Ge5 Si4 Sn1 (Imm2, No. 44) by MACE-MPA-0 (machine-learned potential) => GH 35.09 GPa, Hill-averaged Young's modulus 89.91 GPa, isotropic Poisson ratio (VRH) 0.281, empirical-model Hv 5.299 GPa, polycrystalline longitudinal sound velocity 5.179 km/s, transverse acoustic velocity vT in polycrystalline form 2.858 km/s
antifluorite magnesium germanide by r2SCAN meta-GGA => GH 49.35 GPa, Hill-averaged Young's modulus 114.5 GPa, elastic tensor component C11 124.3 GPa, elastic tensor component C12 22.13 GPa, elastic tensor component C44 48.22 GPa; vs measured: shear modulus 46.8 GPa (Voigt average from measured stiffnesses), C11 117.9 GPa (sound velocities), C12 23 GPa (single crystal, 298 K, adiabatic), C44 47 GPa (single crystal, 298 K, adiabatic)
LiBaH3 (Pm-3m) by PBE+D3 => GH 40.78 GPa, Hill-averaged Young's modulus 90.62 GPa, elastic tensor component C11 89.65 GPa, elastic tensor component C12 13.41 GPa, elastic tensor component C44 42.66 GPa
Ir1 Ru1 Si2 (Pmn2_1, No. 31) by MACE-MPA-0 (machine-learned potential) => GH 121.2 GPa, Hill-averaged Young's modulus 309.0 GPa, isotropic Poisson ratio (VRH) 0.275, polycrystalline longitudinal sound velocity 6.140 km/s, transverse acoustic velocity vT in polycrystalline form 3.420 km/s, Debye temperature from elastic constants 470.4 K
Ba2FeTaO6 (P4/mmm) by PET-OMat-S (machine-learned potential) => GH 91.61 GPa, Hill-averaged Young's modulus 226.3 GPa, elastic tensor component C11 290.9 GPa, elastic tensor component C12 91.03 GPa, elastic tensor component C13 86.73 GPa, elastic tensor component C33 194.4 GPa
Ta3MoVC5 (R3m) by PET-OMAD-S (machine-learned potential) => GH 157.3 GPa, Hill-averaged Young's modulus 403.0 GPa, elastic tensor component C11 508.8 GPa, elastic tensor component C12 186.0 GPa, elastic tensor component C13 228.8 GPa, elastic tensor component C33 452.2 GPa
Cr1 O6 W1 (P4/mmm, No. 123) by PET-OMat-S (machine-learned potential) => GH 98.56 GPa, Hill-averaged Young's modulus 239.9 GPa, elastic tensor component C11 441.5 GPa, elastic tensor component C12 15.34 GPa, elastic tensor component C13 0.80 GPa, elastic tensor component C33 361.8 GPa
SrBaF4 (P4/mmm) by PET-MAD-S 1.6 (machine-learned potential) => GH 32.25 GPa, Hill-averaged Young's modulus 83.14 GPa, elastic tensor component C11 106.4 GPa, elastic tensor component C12 42.05 GPa, elastic tensor component C13 45.29 GPa, elastic tensor component C33 114.1 GPa
H6 Li2 Pb1 Sr1 (P4/mmm, No. 123) by DFT (PBEsol) => GH 45.67 GPa, Hill-averaged Young's modulus 104.5 GPa, elastic tensor component C11 113.8 GPa, elastic tensor component C12 16.77 GPa, elastic tensor component C13 17.62 GPa, elastic tensor component C33 109.7 GPa
Cd3 S3 Se1 Zn1 (Ima2, No. 46) by Stillinger-Weber (force field) => GH 38.39 GPa, Hill-averaged Young's modulus 96.16 GPa, highest zone-center phonon frequency of the computed cell 410.8 cm^-1, total-energy difference E − E(ordered R3m) 0.586 meV per atom
Bi3SbS6 (R3m) by DFT-LDA => GH 30.32 GPa, Hill-averaged Young's modulus 75.08 GPa, elastic tensor component C11 109.9 GPa, elastic tensor component C12 31.72 GPa, elastic tensor component C13 29.32 GPa
Nb3 Sb4 Ta1 (Fdd2, No. 43) by MACE-MPA-0+D3(BJ) (machine-learned potential) => GH 73.73 GPa, Hill-averaged Young's modulus 192.9 GPa, highest zone-center phonon frequency of the computed cell 251.0 cm^-1, total-energy difference E − E(ordered Pmm2) 4.248 meV per atom
Ni1 Pt1 Si1 (P6_3/mmc, No. 194) by SevenNet-l3i5 (machine-learned potential) => GH 51.41 GPa, Hill-averaged Young's modulus 143.8 GPa, elastic tensor component C11 367.5 GPa, elastic tensor component C12 239.9 GPa, elastic tensor component C13 197.2 GPa, elastic tensor component C33 229.0 GPa
rock-salt tin(II) telluride by vdW-DF-cx => GH 26.41 GPa, Hill-averaged Young's modulus 65.82 GPa, elastic tensor component C11 130.4 GPa, elastic tensor component C12 -0.41 GPa, elastic tensor component C44 12.86 GPa, isotropic Poisson ratio (VRH) 0.246; vs measured: shear modulus 20.8 GPa (isotropic average of measured elastic constants), Young's modulus 51.2 GPa (ultrasonic pulse echo), C11 109.3 GPa (298 K), C12 7.5 GPa (298 K), C44 11.72 GPa (298 K), Poisson's ratio 0.267 (isotropic average of measured elastic constants)
pyrite-type CdSe2 by PET-OMAD-S (machine-learned potential) => GH 19.31 GPa, Hill-averaged Young's modulus 51.75 GPa, elastic tensor component C11 78.51 GPa, elastic tensor component C12 41.59 GPa, elastic tensor component C44 19.90 GPa
Cd1 Pb2 Se1 Te2 (P-3m1, No. 164) by PET-OMat-S (machine-learned potential) => GH 13.76 GPa, Hill-averaged Young's modulus 37.35 GPa, elastic tensor component C11 60.83 GPa, elastic tensor component C12 35.52 GPa, elastic tensor component C13 34.45 GPa, elastic tensor component C33 60.29 GPa